* Zr₂HfC₂N in #156, neutral carbon vacancy (V(C)) (next to 3 Hf and 3 Zr), 24-atom cell: DFT (PBEsol) density of states within about 0.4 eV of the Fermi level 0.237 states/eV per atom
* Fe4GaAl5 in P4/mmm, Zn substituting for Ga, 1 in 4: PET-OMat-S (machine-learned potential) substitution energy -0.18 eV
* Ac2MnNiO6 in C2/m, Ge substituting for Mn, 1 in 4: DD-RSH-CAM calculated widest gap near the Fermi level 2.833 eV, calculated gap between filled and empty levels 2.833 eV, net spin moment of the cell 17 μB, largest spin moment on one atom 3.089 μB
* Al₁₂PtIrCo₂ in #6: PET-OMat-S (machine-learned potential) volume 15.2 Å³ per atom
* AlInZr₂ (100) in #119, 6.2 Å film: HSE12s work function 3.76 eV
* Mo₂Zn₃O₉ in #11: DD-RSH-CAM calculated widest gap near the Fermi level 6.507 eV, calculated gap between filled and empty levels 6.507 eV
* Zn₃PtBa in #107, neutral platinum vacancy (V(Pt)), 25-atom cell, from the pure elements: hybrid DFT (HSE06) (remark: doubtful: it includes the strain energy of another functional's geometry) formation energy 2.19 eV
* GaAl₅Cu₂Ir₈ in #38: DFT (r2SCAN) formation energy -0.70 eV per atom
* Al₃Fe₂Ru (110) in #123, 6.2 Å film: DFT (PBEsol) work function 4.84 eV
* HfGeO4 in P4/nbm: hybrid DFT (HSE06) lattice constant a 5.101 Å, lattice constant c 4.686 Å, density 8.583 g/cm³, mean distance to the nearest neighbour 1.848 Å, shortest distance between two atoms 1.779 Å
* potassium dithiomolybdate (K₂MoO₂S₂) in #15, substitutional antimony on the sulfur site (Sb(S)), 1 in 8: DFT (r2SCAN) substitution energy 3.20 eV
* Zn₃Cu₂Hf₃ in #189, neutral copper vacancy (V(Cu)), 24-atom cell: r2SCAN+SOC density of states within about 0.4 eV of the Fermi level 0.760 states/eV per atom
* Cd₈Mg₂S₆TeSe₃ in #6: PET-OMAD-S (machine-learned potential) transverse speed of sound in a polycrystal 1.776 km/s, elastic Debye temperature 200.6 K
* GdFeO3-type VYO₃, substitutional selenium on the oxygen site (Se(O)) (5-fold site), 1 in 24: DFT (r2SCAN) lattice constant a 5.717 Å, lattice constant b 7.648 Å, lattice constant c 5.338 Å, mean distance from the doped site to its 2 nearest neighbours 2.334 Å, change in volume per atom 3.946 %
* In₃Pt₂Sr (110) in #63, 20.2 Å film: DFT (PBEsol) calculated band gap 0.00 eV
* aluminum antimonide (AlSb) in #136: DFT (r2SCAN) volume 31.1 Å³ per atom; vs experiment: AlSb (F-43m): volume 28.86 Å³/atom (diffraction)